Computed values

## VZrSi₂ [P4/mmm]
r2SCAN meta-GGA results
remark: without LO-TO splitting
top optical phonon: 444 cm⁻¹

## TaHfC₂ [P4/nmm]
r2SCAN meta-GGA results
density of states within about 0.2 eV of the Fermi level: 0.213 states/eV per atom
shear modulus (Hill average): 223.9 GPa
Young's modulus (Hill average): 534.2 GPa
elastic constant C11: 571.6 GPa
elastic constant C12: 179.5 GPa
elastic constant C13: 114.9 GPa
measured: TaHfC2 (alloy, Fm-3m): Young's modulus 523.8 GPa

## sodium hexafluoroantimonate [Fm-3m], +3% [111] uniaxial strain, lateral dimensions fixed
r2SCAN meta-GGA results
mean electron mass: 0.91 electron masses

## Al₂TaB₆ [R-3m]
GGA-PBEsol results
density of states within about 0.4 eV of the Fermi level: 0.153 states/eV per atom
shear modulus (Hill average): 144.7 GPa
Young's modulus (Hill average): 358.5 GPa
highest zone-centre vibration of the computed cell: 991.6 cm⁻¹
Poisson's ratio (Hill average): 0.238
longitudinal speed of sound in a polycrystal: 8.143 km/s

## wurtzite cadmium sulfide, at p = 6 GPa
GGA-PBE results
volume: 24 Å³ per atom
measured: CdS (P63mc) at ambient pressure: volume 25.12 Å³/atom (diffraction)

## antifluorite sodium selenide
GW (G0W0@PBE) results
calculated band gap: 3.6 eV

## ordered AlAs₀.₅P₀.₅ [P-4m2], superlattice with a 2 + 2 repeat
PW91 results
volume: 22 Å³ per atom

## MgCaK₂F₆ [Fm-3m]
GGA-PBEsol results
static permittivity: 12

## lithium borocarbide [P6₃/mmc], at p = 6 GPa
HSE06@PBE results
calculated band gap: 1.6 eV

## Cu₂La [P6/mmm], at p = 7.5 GPa
GGA-PBEsol results
resistivity times mean free path, ρλ (in the basal plane): 9.344 10⁻¹⁶ Ω m²
resistivity times mean free path, ρλ (along c): 13.64 10⁻¹⁶ Ω m²

## rock-salt scandium nitride [Fm-3m], at p = 1.5 GPa
PET-OMAD-S (machine-learned potential) results
remark: without LO-TO splitting
top optical phonon: 344 cm⁻¹
measured: ScN (Fm-3m): highest zone-centre phonon 340.7 cm⁻¹ (film, spectroscopic ellipsometry)

## α-titanium [P6₃/mmc]
GGA-PBEsol results
resistivity times mean free path, ρλ (in the basal plane): 12.39 10⁻¹⁶ Ω m²
resistivity times mean free path, ρλ (along c): 9.872 10⁻¹⁶ Ω m²